Calculated properties

When Co2MnSi (Cmcm) is calculated with r2SCAN meta-GGA, the volume is 10.9 Å³ per atom. Experiment gives Co2MnSi (Fm-3m) a volume of 11.09 Å³/atom (diffraction). We ran r²SCAN+rVV10 on SiTe2Se2 (P21) and found that its volume is 31.7 Å³ per atom. When NiN2O2F4 (P21/c) is calculated with r²SCAN+rVV10, the volume is 11.3 Å³ per atom. When RuSiO6 (P-1) is calculated with r²SCAN+rVV10, the volume is 14.3 Å³ per atom. When V2ReMn (Fm-3m) is calculated with r2SCAN meta-GGA, the volume is 13.5 Å³ per atom. When ZrTi2Nb (P4/mmm) is calculated with r2SCAN meta-GGA, the volume is 19.2 Å³ per atom. When Pd3Ge2O5 (C2/m) is calculated with r2SCAN meta-GGA, the volume is 11.1 Å³ per atom. We ran r2SCAN meta-GGA on ZnTa2N4 (I-42d) and found that its volume is 11.9 Å³ per atom. When monoclinic trirutile CrTa2O6 is calculated with r²SCAN+U, the volume is 11.6 Å³ per atom. Experimentally, it has a volume of 11.64 Å³/atom (diffraction). We ran r2SCAN meta-GGA on Sr3PtTe4 (P21/m) and found that its volume is 34.2 Å³ per atom. When SnV2O6 (P321) is calculated with r2SCAN meta-GGA, the volume is 10.4 Å³ per atom. We ran r2SCAN meta-GGA on Rb2SrBeH6 (Pmc21) and found that its volume is 17.4 Å³ per atom. We ran r²SCAN+rVV10 on Ni3In2Bi5 (P-3m1) and found that its volume is 28.5 Å³ per atom. We ran r2SCAN meta-GGA on Ga2MoO5 (C2/m) and found that its volume is 11.6 Å³ per atom. We ran r²SCAN+U on NiIn2GeO6 (Pc) and found that its volume is 10.7 Å³ per atom. When FeNb6O4 (P4/mmm) is calculated with DFT (PBEsol), the volume is 12.9 Å³ per atom.